[HSE06] hexagonal CoSiV (P63mc): calculated bandgap energy = 0.00 eV
[LDA] tetragonal Co3Cu(1 1 0) surface (P4/mmm), 8.7 Å thick: work function = 5.05 eV
[LDA] CaCl2O2Pb2, V(Cl)^× in a sheet, 35 atoms/cell: net spin magnetization integrated over the cell = 1 Bohr magnetons, largest local magnetic moment (spin contribution) = 0.291 Bohr magnetons
[PET-OMat-S (machine-learned potential)] tetragonal N4OTi8 (P-4m2), P(N) (site 2 of 3), 1 in every 8 substituted: substitution energy E_sub = 3.42 eV
[r2SCAN] rhombohedral CdCrF6 (R-3): cell parameter a = 5.119 Å, unit-cell parameter c = 14.08 Å [expt.: a = 5.14, c = 14.075 Å]
[vdW-DF2] Ni5Ga4Al (P4/mmm), (101) surface, 8.5 Å film (remark: doubtful: it includes the strain energy of another functional's geometry): surface formation energy = 1.11 J m-2
[r²SCAN+rVV10] Sn2GeSi3N8 (R3m): calculated maximum bandgap in the neighbourhood of the Fermi energy = 1.967 eV, calculated HOMO-LUMO energy gap ΔEHL = 1.967 eV
[PBEsol] orthorhombic Ga4PdPtSc2(0 1 0) surface (Amm2), 6.3 Å thick: surface formation energy = 1.68 J m-2
[PET-OMat-S (machine-learned potential)] tetragonal Bi2NiO6(0 0 1) surface (P42/mnm), 19.5 Å thick: surface formation energy = 1.61 J m-2
[r²SCAN+SOC] monoclinic GeRhSc2Si (C2/m) (remark: doubtful: it includes the strain energy of another functional's geometry): formation energy per atom = -1.07 eV per atom
[HSE12] tetragonal Co3Mn4Ni (I4/mmm): net magnetization = 2.51 μB/atom
[r²SCAN+SOC] PdTeSe (P21/m) (remark: doubtful: it includes the strain energy of another functional's geometry): formation energy per atom = -0.31 eV per atom
[SevenNet-0 (machine-learned potential)] orthorhombic Cd2HgO3(0 1 0) surface (Imm2), 10.8 Å thick: surface formation energy = 0.60 J m-2
[PBEsol] triclinic Cs2SeTe3Ti2 (P1) (remark: doubtful: the gap is so narrow that the bands may be inverted): direction-averaged hole mass mh (harmonic mean) = 2.894 mₑ
[MS-B86bl] cubic CoPdV6 (Pm-3), Pd(Co)^×, 32 atoms/cell: density of states within about 0.4 eV of the Fermi energy = 1.204 states/eV per atom
[r2SCAN] YBi3O4Se2 (Amm2): formation energy per atom = -1.63 eV per atom